monoclinic CuPdAg4 [C2/m, monoclinic] by r²SCAN (remark: without LO-TO splitting) → highest zone-center phonon 195 cm⁻¹
zinc-blende InSb [F-43m], +1% biaxial strain in the (001) plane by GGA-PBEsol → computed band gap 0.00 eV; vs expt.: unstrained InSb (F-43m): band gap 0.16 eV
Ca3Cd [Pm-3m] by GGA-PBEsol (remark: without LO-TO splitting) → highest zone-center phonon 210 cm⁻¹
HgTe [F-43m], -1% uniaxial strain along [111] by HSEsol → energy relative to the unstrained cell 0.162 meV/atom, uniaxial stress, positive in tension -0.466 GPa
tetragonal NaIn3P2Te2 [P-4m2, tetragonal] by r²SCAN → computed smallest direct gap 0.867 eV
tetragonal MoMnFeAl [P4mm, tetragonal], (100) plane strained biaxially by +3.6% by MS1 → density of states within about 0.2 eV of the Fermi level 0.332 states/eV per atom, mean Fermi velocity 3.217 10⁵ m/s, energy relative to the unstrained cell 43.64 meV/atom, mean in-plane stress, positive in tension 15.08 GPa
tetragonal YRuGa5 [P4/mmm, tetragonal] by vdW-DF-C09 → formation energy -0.49 eV per atom
orthorhombic V2Fe [Cmcm, orthorhombic] by OFR2 (remark: doubtful: it includes the strain energy of another functional's geometry) → formation energy -0.14 eV per atom
trigonal CsMgRhCl6 [P312, trigonal] by LDA (remark: doubtful) → electron effective mass 4.44 electron masses
KRbAl2S4 [Pm] by HSE06+BSE → refractive index at 589 nm with excitons 2.003
GaAlBP3 [Imm2] by PET-MAD-S 1.6 (machine-learned potential) → bulk modulus 101 GPa
orthorhombic NaYSeTe [I212121, orthorhombic], (001) plane strained biaxially by -1.6% by HSE06 → computed band gap 3.22 eV
monoclinic ordered Bi2Te0.75S2.25 [Pm, monoclinic] by PET-OMAD-S+D3(BJ) (machine-learned potential) → formation energy -0.43 eV per atom
orthorhombic YRu2GeSi [Fmm2, orthorhombic] by HISS+SOC → computed band gap 0.00 eV
Ca2La4Sn2AsN [I4/mmm] by MS0 → formation energy -0.89 eV per atom
anatase TiO2 [I41/amd] by HSEsol → computed band gap 3.46 eV; vs expt.: band gap 3.23 eV (anatase)